First-principles data

With HSE, we obtain for a neutral Mo vacancy (site 1 of 4) in TaMo15 in Pm-3m (32-atom cell) a density of states within about 0.4 eV of the Fermi energy of 0.486 states/eV per atom.
Calculations on Al₆Ni₃Cu in No. 38 with r2SCAN+rVV10 (remark: doubtful: it includes the strain energy of another functional's geometry) yield an enthalpy of mixing ΔH_mix from the I4/mmm end members Ni₂Al₃ and Cu₂Al₃ of 4.490 meV atom⁻¹.
When PbCsBr3 (orthorhombic perovskite, Pnma) is measured, the ionisation energy is 6.53 eV (film, UPS with fitted band onset). Calculations on a PbCsBr₃(1 0 0) slab in No. 63 (slab thickness = 6.7 Å) with HSE yield an E_vac − E_VBM of 5.0 eV.
With GGA-PBEsol, we obtain for a Mo₃Zr₂Si₄(0 1 0) slab in No. 14 (slab thickness = 6.7 Å) a vacuum work function of 3.8 eV.
Calculations on Ag-site Cd (Cd_Ag) (site 3 of 3) in SnZn₆Ag₆ in No. 12 (1/12 substitution) with HSE yield a density of states within about 0.4 eV of the Fermi energy of 0.217 states/eV per atom.
With r2SCAN-L, we obtain for neutral antisite Mg on the Ag sublattice (Mg_Ag) (site 1 of 3) in Ga₃Ag₄MgSr₂ in No. 115 (relative to the pure elements, supercell of 30 atoms) (remark: doubtful: it includes the strain energy of another functional's geometry) a defect formation enthalpy ΔH_f of -0.1 eV.
With optB88-vdW, we obtain for a CuPt₄Co₃(1 1 0) slab in No. 123 (slab thickness = 7.6 Å) a net magnetic moment μ of 0.9 μ_B/atom.
With HSEsol+SOC, we obtain for Ca2Ag in I4/mcm a theoretical bandgap energy of 0.0 eV.
With HSE, we obtain for a Nb₃Si₂(1 0 1) slab in No. 127 (slab thickness = 6.2 Å) (remark: doubtful: it includes the strain energy of another functional's geometry) a specific surface energy of 2.7 J/m².
Calculations on Al-site Be (Be_Al) in AlGa₃P₂As₂ in No. 115 (1/4 substitution) with mBEEF (remark: doubtful: it includes the strain energy of another functional's geometry) yield a ΔE_sub of 1.5 eV.
Calculations on Ti₃VC₃N in No. 160 with SOGGA yield a density of states within about 0.4 eV of the Fermi energy of 0.340 states/eV per atom.
With PBEsol+D3(BJ), we obtain for the (10-10) surface of Ca2MgS3 in P-3m1 (10.1 Å film) a CBM depth below vacuum of 3.4 eV.
Calculations on P-site Cl (Cl_P) in TaP in No. 109 (1/18 substitution) with HSE yield a theoretical gap between the highest occupied and lowest unoccupied levels of 0.000 eV.
With r²SCAN, we obtain for Pd substituting for Ir in ScIrO4 in P21/c (1 in 8) a unit-cell parameter a of 7.383 angstrom, a b of 5.121 angstrom, a lattice constant c of 7.174 angstrom, an average distance from the dopant site to its 6 nearest neighbors of 2.006 angstrom and a relative change in volume per atom of 0.035 %.
With HSE, we obtain for a neutral Mo vacancy (site 2 of 3) in WMo3N2 in P-4m2 (24-atom cell) a density of states within about 0.4 eV of the Fermi energy of 0.398 states/eV per atom.
As measured, undoped TiSr2O4 (K2MgF4-type layered perovskite, I4/mmm) has a band gap of 3.46 eV (powder, diffuse reflectance spectroscopy). Calculations on Ti-site Ta (Ta_Ti) in K2NiF4-type TiSr₂O₄ (1/9 substitution) with DFT-LDA yield a theoretical widest gap in the density of states around E_F of 2.086 eV and a theoretical gap between the highest occupied and lowest unoccupied levels of 0.000 eV.
With HSE, we obtain for Bi₂SnAu₂ in No. 11 a density of states within about 0.2 eV of the Fermi energy of 0.332 states/eV per atom.
Calculations on Zn₆SiGe₂O₁₂ in No. 1 with DD-RSH-CAM yield a theoretical bandgap energy of 6.5 eV.
Calculations on the (11-20) surface of HfWSi2C4 in P3m1 (6.4 Å film) with r2SCAN+SOC yield a vacuum work function of 4.0 eV.
With r²SCAN, we obtain for Mo-site W (W_Mo) in MoZrSi in No. 62 (x_W = 25%) a unit-cell parameter a of 6.978 angstrom, a b of 3.530 angstrom, a lattice constant c of 8.217 angstrom, an average distance from the dopant site to its 6 nearest neighbors of 2.637 angstrom and a relative change in volume per atom of -0.042 %.
With HSE, we obtain for a CdSrBaAs₂(1 0 0) slab in No. 36 (slab thickness = 9.0 Å) an E_vac − E_VBM of 3.9 eV.
Calculations on Bi₅InAu₆ in No. 155 with HSE yield a ΔE_f of -0.1 eV/atom.
With TPSS, we obtain for B2 RuTi in No. 221 a density of states within about 0.4 eV of the Fermi energy of 0.287 states/eV per atom.
With r2SCAN+SOC, we obtain for a neutral vacant Zn site (Va_Zn) in Zn₂Ir₂B in No. 127 (relative to the pure elements, supercell of 40 atoms) a defect formation enthalpy ΔH_f of 1.1 eV.